Computed values

Compound  Symmetry  Case  Theory  Cell volume per atom [Å³/atom]  lab value
Fe1 Na1 P2 Ru1  #22  ordered, space group I-4m2  DFT (r2SCAN)  14.5  -
body-centered cubic Pb  -  -  DFT (r2SCAN)  31.0  Pb (Fm-3m): volume 30.33 Å³/atom (diffraction)